Computed values

rock salt PbS | r2SCAN+rVV10 | longitudinal acoustic velocity (vL): 3.72 km/s | transverse speed of sound: 2.09 km/s | Debye temperature θD: 225 K; vs lab value: longitudinal speed of sound = 3.65 km/s (from the elastic moduli and density), transverse speed of sound = 2.05 km/s (from the shear modulus and density), Debye temperature = 229 K (from elastic constants)
Al (Fm-3m) | r²SCAN | longitudinal acoustic velocity (vL): 7.33 km/s | transverse speed of sound: 3.93 km/s | Debye temperature θD: 519 K; vs lab value: longitudinal speed of sound = 6.36 km/s (polycrystal, commercial purity foil, ultrasonic velocity), transverse speed of sound = 3.1 km/s (torsion wave in bar), Debye temperature = 420 K (approximate value)
full-Heusler Ni2HfSn (Fm-3m) | r2SCAN+rVV10 | longitudinal acoustic velocity (vL): 4.69 km/s | transverse speed of sound: 2.26 km/s | Debye temperature θD: 302 K; vs lab value: Debye temperature = 280 K (calorimetric, low-temperature specific heat)
B20 PdGa | revTPSS | longitudinal acoustic velocity (vL): 4.95 km/s | transverse speed of sound: 2.49 km/s | Debye temperature θD: 341 K
BaMn2P2 (I4/mmm) | GGA-PBEsol | longitudinal acoustic velocity (vL): 5.33 km/s | transverse speed of sound: 3.01 km/s | Debye temperature θD: 378 K; vs lab value: Debye temperature = 348 K (ThCr2Si2-type tetragonal, single crystal, calorimetric, low-temperature heat capacity)
B1 CdO | revTPSS | longitudinal acoustic velocity (vL): 5.04 km/s | transverse speed of sound: 2.42 km/s | Debye temperature θD: 344 K; vs lab value: Debye temperature = 415 K (cubic)
rock salt EuO | GGA-PBE | longitudinal acoustic velocity (vL): 4.58 km/s | transverse speed of sound: 2.70 km/s | Debye temperature θD: 351 K; vs lab value: Debye temperature = 353 K
NaCl-type LaN | r²SCAN | longitudinal acoustic velocity (vL): 5.77 km/s | Debye temperature θD: 405 K; vs lab value: Debye temperature = 300 K (B1, calorimetric, computed per mole of metal atoms, not per mole of all atoms, low-temperature specific heat)
1T-CrTe2 (P-3m1) | LAK | longitudinal acoustic velocity (vL): 2.52 km/s | transverse speed of sound: 1.17 km/s | Debye temperature θD: 121 K
Co3Sn2S2 (R-3m, No. 166) | revPBE | longitudinal acoustic velocity (vL): 4.84 km/s | transverse speed of sound: 2.75 km/s | Debye temperature θD: 359 K
ThCr2Si2-type BaPd2As2 | GGA-PBEsol | longitudinal acoustic velocity (vL): 3.99 km/s | transverse speed of sound: 2.13 km/s | Debye temperature θD: 257 K; vs lab value: BaPd2As2 (ThCr2Si2-type tetragonal, I4/mmm): Debye temperature = 144 K (single crystal, calorimetric, specific heat)
chalcopyrite ZnGeAs2 | LDA | longitudinal acoustic velocity (vL): 4.87 km/s | transverse speed of sound: 2.79 km/s | Debye temperature θD: 328 K; vs lab value: transverse speed of sound = 2.73 km/s, Debye temperature = 263 K (from elastic constants)